First-principles data

## Ga$_2$AlBAs$_4$ in P$\bar{4}$2m, No. 111
GFN1-xTB (tight binding) results
V/N: 20 Å³ per atom

## Rb$_4$Au$_2$HCl in P2/m, No. 10
PBEsol results
V/N: 36 Å³ per atom

## BiMoN3 in Cmcm, -1% biaxial strain in the (001) plane
HSE06 results
V/N: 14 Å³ per atom

## ZnO in I4cm, No. 108
PBEsol results
V/N: 13 Å³ per atom
observed: ZnO (P63mc): volume = 11.90 Å³/atom (298 K, diffraction)

## Ba2AuAs in R-3m
r2SCAN results
V/N: 38 Å³ per atom

## Sc$_2$Ru$_3$Sn in P$\bar{3}$m1, No. 164
PET-OMat-S (machine-learned potential) results
V/N: 17 Å³ per atom

## ordered Cd$_{0.8}$Hg$_{0.2}$Se$_{0.2}$Te$_{0.8}$ in I$\bar{4}$, No. 82, under uniaxial strain of -2.4% in the [110] direction
r2SCAN0+SOC results
V/N: 33 Å³ per atom

## B20 RuGe in P2$_1$3, No. 198
PET-OMat-S (machine-learned potential) results
V/N: 15 Å³ per atom

## Mg$_3$Pd$_6$Ag$_2$Au in C2/m, No. 12
SevenNet-l3i5 (machine-learned potential) results
V/N: 16 Å³ per atom

## ordered Zr$_{0.5}$Ti$_{0.5}$GeSb in P4mm, No. 99
HISS results
V/N: 19 Å³ per atom

## GaSe$_2$ in P1, No. 1
r2SCAN results
V/N: 26 Å³ per atom

## PtCu$_2$Al in P4/mmm, No. 123
HISS results
V/N: 13 Å³ per atom

## Cs2HgSnSe4 in I-4
PET-OMAD-S (machine-learned potential) results
V/N: 35 Å³ per atom

## Na$_2$PdC$_2$ in P$\bar{3}$m1, No. 164, under uniaxial strain of -1.2% in the [0001] direction
PET-MAD-S 1.6+D3(BJ) (machine-learned potential) results
V/N: 17 Å³ per atom

## ZrTe$_2$S$_6$ in C2/m, No. 12
HSE06+D3(BJ) results
V/N: 23 Å³ per atom

## CaPtFeSi2 in I-4m2
HSE06 results
V/N: 16 Å³ per atom

## Zn$_2$InSb$_2$ in P$\bar{3}$m1, No. 164
OFR2 results
V/N: 24 Å³ per atom

## LaLuV2O8 in I-4m2, +1% biaxial strain in the (001) plane
r2SCAN+rVV10 results
V/N: 14 Å³ per atom

## TiAl3-type Pd$_3$In
PET-OMat-S (machine-learned potential) results
V/N: 16 Å³ per atom

## SiGe in Imm2, -0.8% biaxial strain in the (001) plane
HSE06 results
V/N: 22 Å³ per atom

## ordered Ga$_{0.6}$Al$_{0.4}$P$_{0.6}$As$_{0.4}$ in R3m, No. 160
PBEsol results
V/N: 21 Å³ per atom

## ordered Mg$_{0.125}$Hg$_{0.875}$S$_{0.125}$Se$_{0.875}$ in P3m1, No. 156
PBEsol results
V/N: 28 Å³ per atom

## ordered Ge$_{0.375}$Sn$_{0.625}$ in R3m, No. 160
LDA results
V/N: 30 Å³ per atom

## TiNbCAs in P$\bar{6}$m2, No. 187
SCAN results
V/N: 14 Å³ per atom

## InGaAlVAs$_4$ in Pm, No. 6, under uniaxial strain of +1.6% in the [100] direction
PBEsol results
V/N: 24 Å³ per atom

## BeAg2SiS4 in I-42m
PBEsol results
V/N: 19 Å³ per atom

## Sn$_2$Sb$_2$Te$_3$Se$_2$ in Cm, No. 8
HSE06 results
V/N: 32 Å³ per atom

## PbAlBHfSe$_6$ in R3, No. 146
LAK results
V/N: 27 Å³ per atom

## ScHf$_3$N$_4$ in Pm$\bar{3}$m, No. 221
OFR2 results
V/N: 11 Å³ per atom

## TaMoGe2Si2 in Amm2
HSE06 results
V/N: 15 Å³ per atom

## MgGaAlSeSTe$_2$ in P1, No. 1
r2SCAN results
V/N: 28 Å³ per atom

## BaLaZn$_4$ in P6/mmm, No. 191
PET-OMat-S (machine-learned potential) results
V/N: 26 Å³ per atom